Simulation summary

* ordered Hg0.5Zn0.5S (#8): GAM (remark: doubtful: it includes the strain energy of another functional's geometry) E_f -0.3 eV per atom
* Mn2Au4Pd3 (C2/m): r2SCAN+rVV10 (remark: not the ground state) E_f -0.3 eV per atom
* EuCoO3 perovskite: DFT-r2SCAN (remark: doubtful) E_f -2.2 eV per atom
* Zn3Sn2SiO9 (#5): SevenNet-0+D3(BJ) (machine-learned potential) E_f -1.7 eV per atom
* PdV2S2Se4 (#12), sheet, 1L: r2SCAN+SOC (remark: doubtful: it includes the strain energy of another functional's geometry) E_f -0.6 eV per atom
* CaLaAsSe (R3m): SevenNet-l3i5 (machine-learned potential) E_f -1.8 eV per atom
* ordered Sn0.8Ge0.2S0.2Se1.8 (#8), sheet, 1L: PET-MAD-S 1.6+D3(BJ) (machine-learned potential) E_f -0.3 eV per atom
* Zr4Ru3Rh (#38): PET-OMAD-S (machine-learned potential) E_f -0.6 eV per atom
* HfNb2Ir9 (#164): DFT-HSE06 E_f -0.9 eV per atom
* CsInBr3 (Fm-3m): DFT-r2SCAN E_f -1.5 eV per atom
* VFe2Pd6 (#69): DFT-PBEsol (remark: doubtful) E_f -0.2 eV per atom
* ordered AlAs0.4Sb0.6 (#8): r2SCAN+rVV10 (remark: doubtful: it includes the strain energy of another functional's geometry) E_f -0.4 eV per atom
* ordered Mg0.4Hg0.6Te0.3S0.5Se0.2 (#5): DFT-PBEsol E_f -0.5 eV per atom
* MgAuCu2 (I4/mmm): OFR2 (remark: doubtful: it includes the strain energy of another functional's geometry) E_f -0.2 eV per atom
* ZrCo2P2 (#139): DFT-HSE06 (remark: doubtful: it includes the strain energy of another functional's geometry) E_f -0.9 eV per atom
* Ca2IrO4 (Cmmm): DFT-HSE06 (remark: doubtful: it includes the strain energy of another functional's geometry) E_f -2.0 eV per atom
* Sc2In4Te3S5 (Pm): GAM (remark: doubtful: it includes the strain energy of another functional's geometry) E_f -0.6 eV per atom
* Ba2PtNi (R3m): optPBE-vdW (remark: doubtful: it includes the strain energy of another functional's geometry) E_f -0.5 eV per atom
* SmTlTe2 (#166): DFT-PBEsol E_f -0.9 eV per atom
* NaCdSbS3 (C2/c): SevenNet-l3i5 (machine-learned potential) E_f -0.7 eV per atom
* Ba2LaRh (#129): r2SCAN+rVV10 E_f -0.3 eV per atom
* CaPdZnGa (R3m): DFT-r2SCAN E_f -0.6 eV per atom
* NbVS5 (#11): DFT (LDA) (remark: doubtful: it includes the strain energy of another functional's geometry) E_f -1.1 eV per atom
* antimony tritelluride (Sb2Te3) (#164): optB88-vdW E_f -0.1 eV per atom [measured: Sb2Te3 (R-3m): formation enthalpy = -59.05 kJ/mol, or -0.1224 eV/atom (powder, 298 K, EMF with glycerol electrolyte)]